DFT (r2SCAN) run on orthorhombic Au1 Fr1 S1 in No. 63 finished: CBM effective mass = 0.29 m_0
DFT (r2SCAN) run on Co5Ni in P4/mmm (remark: without LO-TO splitting) finished: top zone-centre optical mode = 275 cm-1
optB86b-vdW run on tetragonal Ge1 La1 Pd1 in No. 109 (remark: doubtful: it includes the strain energy of another functional's geometry) finished: heat of formation = -0.95 eV atom⁻¹
DFT-PBEsol run on rhombohedral Au1 Ni1 Y1 Zn1 in No. 160, +1.5% biaxial strain in the (0001) plane finished: lowest optical phonon frequency at Γ (imaginary shown as negative) = 86.89 cm-1
DFT-PBEsol run on trigonal Hf1 N3 Nb1 V1 in No. 149 finished: elastic tensor component C13 = 180.9 GPa, elastic tensor component C33 = 684.7 GPa, elastic tensor component C44 = 197.4 GPa, maximum local spin moment = 0.549 μB, νH = 0.256, polycrystalline P-wave velocity = 7.322 km s⁻¹
PET-MAD-S 1.6 (machine-learned potential) run on trigonal Al2 As1 Ga2 Sb3 in No. 156, -1% biaxial strain in the (11-20) plane finished: V/N = 27.4 Å³ per atom
DFT (r2SCAN) run on L10 MnPd in P4/mmm, +0.5% biaxial strain in the (001) plane finished: lattice strain Δd/d0 of the (001) planes = -0.675 %
DFT-PBEsol run on brownmillerite Sr2In2O5 in No. 46 finished: V/N = 15.4 Å³ per atom; vs experiment: volume = 15.46 Å³/atom (diffraction)
DFT (LDA) run on MgLaY in I4mm (remark: doubtful: it includes the strain energy of another functional's geometry) finished: mixing energy relative to MgLa2 and MgY2 in the P4/mmm structure = -1.798 meV/atom
SevenNet-l3i5 (machine-learned potential) run on rhombohedral Al1 Bi1 Cd2 O6 in No. 146 finished: bulk modulus B0 = 136 GPa
hybrid DFT (HSE06) run on In3AlSb4 in P3m1 finished: theoretical lowest direct bandgap = 0.699 eV
DFT (r2SCAN) run on rhombohedral Au2 Cl6 Cs1 Rh1 in No. 148 (remark: without LO-TO splitting) finished: top zone-centre optical mode = 316 cm-1
DFT-PBEsol run on rhombohedral La1 Rb1 S1 Se1 in No. 160 finished: elastic tensor component C13 = 22.78 GPa, elastic tensor component C33 = 56.76 GPa, elastic tensor component C44 = 21.13 GPa, νH = 0.261, polycrystalline P-wave velocity = 3.856 km s⁻¹, transverse elastic wave velocity in the polycrystal = 2.194 km s⁻¹
SevenNet-0 (machine-learned potential) run on Lu2NbBiO8 in C2 (remark: without LO-TO splitting) finished: top zone-centre optical mode = 736 cm-1
DFT (LDA) run on CdZnSe2 in P-4m2 finished: V/N = 24.1 Å³ per atom
SCAN run on hexagonal As1 Be1 Na1 in No. 187 (remark: doubtful: it includes the strain energy of another functional's geometry) finished: heat of formation = -0.50 eV atom⁻¹
PET-OMat-S (machine-learned potential) run on rhombohedral Pb1 Si2 Sn1 in No. 160 finished: G_VRH = 12.92 GPa, VRH-averaged elastic modulus E = 35.23 GPa, elastic tensor component C11 = 61.56 GPa, elastic tensor component C12 = 27.81 GPa, elastic tensor component C13 = 37.55 GPa, elastic tensor component C33 = 59.31 GPa
hybrid DFT (HSE06) run on hexagonal B4 Hf1 Y1 in No. 191 finished: elastic tensor component C33 = 426.6 GPa, elastic tensor component C44 = 222.4 GPa, νH = 0.113, polycrystalline P-wave velocity = 7.988 km s⁻¹, transverse elastic wave velocity in the polycrystal = 5.276 km s⁻¹, elastic Debye temperature θD = 776.6 K
DFT (r2SCAN) run on tetragonal Ba1 Cd2 Pt1 Si1 in No. 107 finished: bulk resistivity × MFP, c direction = 14.39 10⁻¹⁶ Ω m²
MS-B86bl run on monoclinic Au3 Br6 Cs1 Rb2 in No. 12 (remark: doubtful) finished: harmonic mean of the directional hole effective masses = 1.979 m_0
HSEsol run on orthorhombic C1 N1 Zr4 in No. 65, +1% biaxial strain in the (010) plane finished: V/N = 16.4 Å³ per atom
PET-OMat-S (machine-learned potential) run on tetragonal Ba1 Ir1 P2 Rh1 in No. 119 finished: bulk modulus B0 = 87 GPa
DFT (LDA) run on trigonal Al1 As2 Ga3 Sb2 in No. 156 finished: heat of formation = -0.24 eV atom⁻¹
DFT-PBEsol run on monoclinic Ba2 Cd1 Pt2 Zn1 in No. 12 finished: V/N = 26.3 Å³ per atom
PBEsol+SOC run on cubic Ag1 In2 in No. 225 finished: average DOS within approximately ±0.2 eV of the Fermi level = 0.366 states/eV per atom, average electron speed at the Fermi level = 12.20 10⁵ m/s
N12-SX run on CdZnAl4O8 in R3m finished: theoretical energy gap = 4.47 eV
DFT-PBEsol run on wurtzite boron phosphide, +2% uniaxial strain along [11-20] (remark: without LO-TO splitting) finished: top zone-centre optical mode = 799 cm-1; vs experiment: unstrained BP (zinc blende, F-43m): highest zone-centre phonon = 794 cm⁻¹ (300 K, Raman scattering)
MACE-MPA-0 (machine-learned potential) run on Nb3W2Mo4 in P-3m1 (remark: without LO-TO splitting) finished: top zone-centre optical mode = 253 cm-1
DFT-PBEsol run on tetragonal K1 Li2 O4 V1 in No. 121 finished: CBM effective mass = 4.24 m_0
EAM (force field) run on hexagonal Co3 Mo2 Pt1 in No. 187 finished: G_VRH = 29.42 GPa, VRH-averaged elastic modulus E = 83.06 GPa, elastic tensor component C11 = 208.1 GPa, elastic tensor component C12 = 181.3 GPa, elastic tensor component C13 = 102.0 GPa, elastic tensor component C33 = 231.8 GPa
DFT (r2SCAN) run on BeZn4SeTe4 in Imm2, -1.5% biaxial strain in the (001) plane finished: V/N = 25.7 Å³ per atom
DFT (LDA) run on trigonal As2 Ca1 Cr2 in No. 164 (remark: not the ground state; doubtful: it relaxed to a cell whose proportions differ from the given one's by over 8%) finished: average DOS within approximately ±0.2 eV of the Fermi level = 0.816 states/eV per atom, spin polarization near the Fermi level = 50.47 %, maximum local spin moment = 0.515 μB